Calculated properties

polar orthorhombic Hf0.5Zr0.5O2 (space group 29) with cation-site Ba at 3.12% and compensating O vacancies on 1.56% of the O sublattice ((001) film, -2% biaxial strain, one Zr16Hf15BaO63 SQS) was studied in DFT-LDA (remark: not checked against measurements), where its a-axis lattice constant equals 5.113 Å, its b equals 4.899 Å and its unit-cell parameter c equals 5.113 Å.
a rutile TiO2 supercell (8 formula units) with 2 La substituting for Ti and 2 F for O (lowest-energy config. found, stress = 0, SG P1, ideal rutile axes, a ≤ b) was studied in GGA-PBEsol (remark: not checked against measurements; the rutile cell is partly reconstructed), where its a-axis lattice constant equals 5.199 Å, its lattice constant b equals 5.220 Å, its c-axis length equals 2.970 Å, its cell volume per formula unit equals 39.04 Å3 and its largest absolute difference between a cell angle and 90° equals 14.1 °.
PdAl [P213] was studied in RPBE, where its cell parameter a equals 4.9404 Å. As measured, it has a = 4.867 Å (FeSi type (B20), high-temperature phase).
Lu-doped wurtzite Al0.83Sc0.17N with Lu on 4.17% of cation sites (stress-free, Al38Sc8Lu2N48 SQS supercell, one configuration) was studied in r2SCAN+rVV10 (remark: not checked against measurements), where its a-axis lattice constant equals 3.204 Å and its unit-cell parameter c equals 5.024 Å.
Within r2SCAN meta-GGA, AlN:La (layered hexagonal, planarity enforced, 8.33% of all cation sites, alternate (0001) planes doped) (fully relaxed Al44La4N48 supercell) (remark: not checked against measurements) is found to have an a-axis lattice constant of 3.410 Å and a unit-cell parameter c of 4.240 Å.
Within r2SCAN meta-GGA, zinc blende Al0.75Sc0.25N with B on 4.17% of the cation sites (stress-free, one quasi-random Al34Sc12B2N48 cell) (remark: not checked against measurements) is found to have an a-axis lattice constant of 4.466 Å.
Within r2SCAN+rVV10, polar orthorhombic (Pca21) ZrO2 with La on 6.25% of the cation sites and Nb on 6.25% of the cation sites ((001) film at -2% biaxial strain, one quasi-random Zr28La2Nb2O64 cell) (remark: not checked against measurements) is found to have an a-axis lattice constant of 5.187 Å, a b of 4.995 Å and a unit-cell parameter c of 5.190 Å.
Within DFT-LDA, B1-phase AlN with Ca occupying 33.3% and V occupying 16.7% of cation sites (stress-free, Al24Ca16V8N48 SQS supercell, one configuration) (remark: not checked against measurements) is found to have an a-axis lattice constant of 4.370 Å.
polar orthorhombic (Pca21) Hf0.5Zr0.5O2 with uncompensated vacancies on 3.12% of the O sites ((111) film at -2% biaxial strain, one quasi-random Hf16Zr16O62 cell) was studied in r2SCAN+rVV10 (remark: not checked against measurements), where its a-axis lattice constant equals 5.200 Å, its b equals 5.008 Å and its unit-cell parameter c equals 5.006 Å.
Within r2SCAN meta-GGA, Y,Nb-codoped polar orthorhombic HfO2 (Pca2₁) with 6.25% Y and 6.25% Nb on the cation sites (stress-free, Hf28Y2Nb2O64 SQS supercell, one configuration) (remark: not checked against measurements) is found to have an a-axis lattice constant of 5.257 Å, a b of 5.043 Å and a unit-cell parameter c of 5.072 Å.
zinc blende ZnO co-doped with 8.33% Li and 8.33% In on the cation sites (stress-free, Zn40Li4In4O48 SQS supercell, one configuration) was studied in r2SCAN meta-GGA (remark: not checked against measurements), where its a-axis lattice constant equals 4.577 Å.
polar orthorhombic (Pca21) HfO2 with Mn on 6.25% of the cation sites and compensating vacancies on 3.12% of the O sites (stress-free, one quasi-random Hf30Mn2O62 cell) was studied in r2SCAN+rVV10 (remark: not checked against measurements), where its a-axis lattice constant equals 5.223 Å, its b equals 5.011 Å and its unit-cell parameter c equals 5.071 Å.
AuCu3-type ScPd3 was studied in RPBE, where its cell parameter a equals 4.045 Å. Experiment gives ScPd3 (Pm-3m) a = 3.969 Å (diffraction).
zinc blende ZnO co-doped with 4.17% Na and 4.17% Sc on the cation sites (stress-free, Zn44Na2Sc2O48 SQS supercell, one configuration) was studied in r2SCAN+rVV10 (remark: not checked against measurements), where its a-axis lattice constant equals 4.566 Å.
wurtzite AlN with Li on 4.17% of the cation sites and V on 4.17% of the cation sites (stress-free, one quasi-random Al44Li2V2N48 cell) was studied in HSE06 hybrid DFT (remark: not checked against measurements), where its a-axis lattice constant equals 3.115 Å and its unit-cell parameter c equals 4.964 Å.
Within r2SCAN meta-GGA, LiIr3 [Imm2] (a < c < b) is found to have a cell parameter a of 2.676 Å, a lattice constant b of 8.704 Å and a c-axis length of 4.671 Å. As measured, it has a = 2.673, b = 8.695, c = 4.67 Å (diffraction, on the paper's own axes).